ordered AlP0.25As0.75 in Cm, No. 8 | PW91 | E_form: -0.6 eV atom⁻¹
In4P2AsSb in Pmm2, +0.75% uniaxial strain along [010] | PBE | a-axis length: 4.408 angstrom | lattice parameter b: 4.371 angstrom | c-axis lattice parameter: 12.32 angstrom | calculated density: 5.021 g/cm³ | average distance from each atom to its closest neighbor: 2.658 angstrom | minimum first-shell distance around Sb: 2.814 angstrom
ordered K0.5Na0.5HS in Pm, No. 6, (001)-plane biaxial strain: -1.5%, cell clamped out of plane | GW (G0W0@LDA) | calculated minimum vertical band gap: 4.962 eV
ordered Ge0.2Si0.8 in R3m, No. 160, -1.5% uniaxial deformation along [11-20] | PBEsol (remark: doubtful: the gap is so narrow that the bands may be inverted) | electron effective mass m*: 0.26 m_e
L10 MnPd, [100]–[001] shear strain: +4.5% | SCAN | magnetic moment: 0.0 μ_B/atom
ordered Zr0.5Ti0.5PdSi2 in Pm, No. 6, +1% biaxial strain parallel to (100) | PBEsol | electronic density of states near the Fermi level (within about 0.2 eV): 0.303 states/eV per atom | E_strained − E_unstrained: 1.396 meV/atom | average in-plane stress (tensile positive): 1.586 GPa
barium metaantimonate in P-31m, No. 162 | r²SCAN | atomic volume: 16 Å3/atom [observed: volume = 15.59 Å³/atom (294 K, diffraction)]
BaPbHf2O6 in P4/mmm, No. 123 | HSE06@PBE | calculated minimum vertical band gap: 4.969 eV
thorium monosilicide in P63/mmc, No. 194, -3% uniaxial deformation along [0001] | r²SCAN | calculated bandgap energy: 0.0 eV
Ti3MoRuCo in P4mm, No. 99 | LDA | calculated bandgap energy: 0.0 eV
MgCd2BeTe4 in Cm, No. 8 | MACE-MPA-0+D3(BJ) (machine-learned potential) | E_form: -0.4 eV atom⁻¹
WMo3S8 in Pmm2, +2% biaxial strain in the (010) plane | rev-vdW-DF2 | E_strained − E_unstrained: 11.88 meV/atom | average in-plane stress (tensile positive): 5.163 GPa
Cd6SeSTe4 in P3, No. 143 | GLLB-SC | calculated bandgap energy: 1.0 eV
Pb3HfZrTiO9 in P3m1, No. 156, (0001)-plane biaxial strain: +2%, cell clamped out of plane | PBE0 | calculated minimum vertical band gap: 4.784 eV
B20 manganese silicide, +0.8% uniaxial deformation along [111] | MACE-MPA-0 (machine-learned potential) | atomic volume: 12 Å3/atom [observed: unstrained MnSi (P213): volume = 11.82 Å³/atom (diffraction)]
silicon dioxide in P6222, No. 180, under an applied pressure of 5 GPa | TPSS (remark: doubtful) | hole effective mass m_h* harmonically averaged over directions: 2.683 m_e